* SiGe (P-3m1): DFT-r2SCAN bulk modulus 84 GPa
* potassium lithium magnesium oxide (KLiMg3O4) (Cm, #8): SevenNet-0+D3(BJ) (machine-learned potential) volume 12.3 Å³/atom
* intermetallic ScTiFe4 (F-43m, #216): LDA (VWN) (remark: doubtful) density of states within about 0.2 eV of the Fermi level 0.873 states/eV per atom, spin polarisation near the Fermi level 16.56 %, largest spin moment on one atom 1.798 μB
* intermetallic LaTaNbPt2 (I-4m2, #119): DFT-r2SCAN density of states within about 0.2 eV of the Fermi level 1.221 states/eV per atom
* Cu4Zn2Si2Se5S3 (P1, #1), shear strain of +6.75% between the [001] and [100] directions: DFT-PBEsol energy relative to the unstrained cell 7.643 meV/atom, shear stress 1.850 GPa
* Sr3Ca3Pt3AgAu2 (C2): SevenNet-0 (machine-learned potential) transverse speed of sound in a polycrystal 1.525 km/s, elastic Debye temperature 170.8 K
* RbCsZn2As2 (P-3m1): DFT-HSE06 electron effective mass 0.10 m_e
* magnesium cadmium selenide (MgCdSe2) (P21/m, #11): DFT-HSE06 computed band gap 1.80 eV
* hafnium telluride (HfTe2) (C2/m, #12): rVV10 density of states within about 0.4 eV of the Fermi level 0.280 states/eV per atom
* magnesium cadmium telluride (MgCdTe2) (P-4m2, #115), at 1 GPa: DFT (LDA) computed band gap 1.30 eV
* BSb (F-43m, #216): DD-r2SCANH computed band gap 1.23 eV
* D022 VPt3, biaxial ε∥ = +1%, (100) plane: DFT-HSE06 density of states within about 0.2 eV of the Fermi level 0.601 states/eV per atom, spin polarisation near the Fermi level 54.06 %, largest spin moment on one atom 1.929 μB, energy relative to the unstrained cell 2.925 meV/atom, mean in-plane stress, positive in tension 2.983 GPa [expt.: unstrained VPt3 (phase not stated): ordered moment 1 μB (for V, 1.7 K, atomically ordered)]
* Sr2Cd4AlInSi2 (C2): DFT-r2SCAN (remark: without LO-TO splitting) highest zone-center phonon 310 cm-1
* Cd2SePo (I-42d): PET-MAD-S 1.6 (machine-learned potential) volume 33.2 Å³/atom
* LaNi2In2B (P4/mmm): DFT-PBEsol volume 17.1 Å³/atom
* scandium aluminum nitride (ScAlN2) (P-4m2, #115), at 3 GPa: PET-MAD-S 1.6 (machine-learned potential) volume 12.2 Å³/atom
* Zn2SiO4-III: N12 volume 12.4 Å³/atom [expt.: Zn2SiO4 (R-3): volume 12.46 Å³/atom (diffraction)]
* HfZr2S3Te3 (Cm): r2SCAN+D3(BJ) density of states within about 0.2 eV of the Fermi level 0.154 states/eV per atom
* Mg3Hf3NiPd5 (Cmm2), at 16 GPa: DFT-HSE06 volume 15.3 Å³/atom
* intermetallic CoNi2Zn3 (P4/mmm, #123): PET-OMat-S (machine-learned potential) volume 12.0 Å³/atom
* paramontroseite VO2, under biaxial strain of +2.4% in the (010) plane, other dimensions fixed: DFT-r2SCAN (remark: without LO-TO splitting) highest zone-center phonon 594 cm-1 [expt.: unstrained VO2 (low-temperature phase, P21/c): highest zone-centre phonon 710 cm⁻¹ (infrared-active, E perpendicular to a_m, infrared spectroscopy)]
* Hf3S5Se (R3, #146): r2SCAN+D3(BJ) volume 22.9 Å³/atom
* aluminum oxide (Al2O3) (R3m, #160): DFT-r2SCAN (remark: without LO-TO splitting) highest zone-center phonon 864 cm-1 [expt.: Al2O3 (corundum, R-3c): highest zone-centre phonon 751 cm⁻¹ (ceramic, Raman backscattering)]
* LuCuSi (P63/mmc): DFT-r2SCAN (remark: without LO-TO splitting) highest zone-center phonon 352 cm-1
* AgCuTlInS4 (I-4, #82): DFT-PBEsol elastic constant C44 28.07 GPa, Poisson's ratio (Hill average) 0.365, longitudinal speed of sound in a polycrystal 4.030 km/s, transverse speed of sound in a polycrystal 1.859 km/s, elastic Debye temperature 220.1 K
* Li2GeTe3 (Imm2): BLYP formation energy -0.61 eV/atom
* scandium germanide (ScGe) (Cmcm, #63): MACE-MPA-0 (machine-learned potential) volume 19.2 Å³/atom
* TiNi2Pt2 (C2/m): r2SCAN+rVV10 formation energy -0.52 eV/atom
* GaAl2BAs4 (R3m, #160): DFT-HSE06 computed band gap 0.85 eV
* SeO2 (Pmc21, #26), +2% [010] uniaxial strain: rVV10 (remark: doubtful: it relaxed to a cell whose proportions differ from the given one's by over 8%) energy relative to the unstrained cell 0.366 meV/atom, uniaxial stress, positive in tension 0.422 GPa
* CdAlInGeSbAs3 (P1): DFT-HSE06 hole mass (harmonic mean over directions) 0.123 m_e, energy of mixing from CdIn2GeSbAs3 and CdAl2GeSbAs3 in the Cm structure -2.054 meV/atom
* InAlB2Sb4 (Pmm2): DFT-PBEsol formation energy 0.35 eV/atom